DFT results

Formula  Space group  Case  Theory  Remark  Mean atomic volume [A^3/atom]  experiment
Zn4Hg3Se3Te4  R3m  -  DFT-r2SCAN  -  28.9  -
orthorhombic AlTiO3  Pnma, No. 62  -  DFT-r2SCAN  -  9.0  -
triclinic PbCs2O2  P-1, No. 2  -  DFT-PBEsol  -  27.9  -
monoclinic Zn2Sr2As3  C2/m, No. 12  biaxially strained by -1.2% in the (001) plane  DFT-r2SCAN  -  23.6  unstrained Zn2Sr2As3 (C2/m): volume = 23.86 Å³/atom (173 K, diffraction)
hexagonal TaTi5  P-62m, No. 189  +1.2% axial strain in the [0001] direction  EAM (force field)  -  17.9  -
Zr6Ge2N  P-31m  -1% biaxial strain in the (11-20) plane  DFT-HSE06  -  20.2  -
rhombohedral Al3Tl2In2As7  R3m, No. 160  -  DFT-r2SCAN  -  26.6  -
rhombohedral Bi2ZnTe  R3m, No. 160  -  PET-OMAD-S+D3(BJ) (machine-learned potential)  -  30.9  -
rhombohedral ZnMg4Te5  R-3m, No. 166  -  DFT-r2SCAN  -  25.7  -
monoclinic Au5Pd4  C2/m, No. 12  -  DFT-r2SCAN  doubtful: two programs disagree under PBEsol  16.4  -
tetragonal Zn2CuMgSe4  I-42m, No. 121  -  DFT (LDA)  -  22.1  -
cubic Zr2SrBaO6  Fm-3m, No. 225  -  PET-OMAD-S (machine-learned potential)  -  14.4  -